Computed values

compound & symmetry & system & functional & result & experiment \\
\hline
TiCuSi & P6$_{3}$/mmc & - & SevenNet-0 (machine-learned potential) & cell volume per atom 13.1 Å3/atom & - \\
C$_{5}$Cl$_{8}$F$_{4}$N$_{2}$O & C2/c & - & rVV10 & E$_{f}$ -0.18 eV/atom & - \\
Sn$_{4}$S$_{4}$SeTe$_{3}$ & P3m1 & -1% biaxial strain in the (0001) plane & HSE06+D3(BJ) & calculated VBM–CBM gap 0.00 eV & - \\
MgCd$_{2}$Zn$_{3}$Te$_{6}$ & Cm & -0.75% biaxial strain in the (010) plane & GW (G0W0@r2SCAN) & calculated VBM–CBM gap 2.09 eV & - \\
GeSe & P6$_{3}$/mmc & - & r2SCAN+rVV10 & E$_{f}$ -0.08 eV/atom & GeSe (Pnma): formation enthalpy = -0.26066 eV/atom (298.15 K) \\
HgKN3O6 & R3 & - & DFT (PBEsol) & bulk modulus 22 GPa & - \\
PdF2 & Pa-3 & - & WC & calculated VBM–CBM gap 0.00 eV & - \\
BaRh$_{3}$Zn$_{2}$ & P6/mmm & - & PET-OMat-S (machine-learned potential) & c$_{44}$ 48.90 GPa; Poisson's ratio (Voigt–Reuss–Hill average) 0.308; longitudinal wave velocity of the polycrystalline aggregate 4.397 km s⁻¹; polycrystalline shear wave velocity 2.315 km s⁻¹; Debye characteristic temperature from elastic data 290.5 K & - \\
NbCu$_{6}$Al$_{5}$ & Cmmm & - & HSE06 hybrid DFT & calculated VBM–CBM gap 0.00 eV & - \\
V3Mo2 & R-3m & - & DFT (PBEsol) & density of states within about 0.2 eV of the Fermi energy 0.863 states/eV per atom; arithmetic mean of the Voigt and Reuss shear moduli 75.89 GPa; E$_{Hill}$ 205.2 GPa; c$_{11}$ 330.4 GPa; c$_{12}$ 176.4 GPa; c$_{13}$ 193.8 GPa & - \\
SnHBr$_{3}$ & P6$_{3}$ & - & r2SCAN+D3(BJ) & harmonic mean of the directional hole effective masses 2.749 mₑ & - \\
Cd4ZnS5 & I-4m2 & - & Stillinger-Weber (force field) & cell volume per atom 23.7 Å3/atom & - \\
MgIn$_{2}$SiN$_{4}$ & I$\bar{4}$2m & +0.8% biaxial strain in the (001) plane & r2SCAN meta-GGA & cell volume per atom 13.0 Å3/atom & - \\
SrZnO2 & R-3m & - & vdW-DF2 & cell volume per atom 20.2 Å3/atom & SrZnO2 (Pnma): volume = 13.90 Å³/atom (diffraction) \\
LaLiF$_{4}$ & P4/mmm & - & r2SCAN meta-GGA & cell volume per atom 14.0 Å3/atom & - \\
CuCo$_{2}$Al$_{3}$ & I4/mmm & - & DFT-LDA & E$_{f}$ -0.53 eV/atom & - \\